As measured, EuSnF7 (P21) has a volume of 15.08 Å³/atom (293 K, diffraction). We ran SevenNet-l3i5 (machine-learned potential) on EuSnF7 (space group P21) and found that its cell volume per atom is 16.3 Å^3/atom.

We ran DFT (PBEsol) on Ti substituting for Ir (site 1 of 2) in NbIr (space group Pmma) (1 in 12) and found that its substitution energy E$_{sub}$ is 1.24 eV.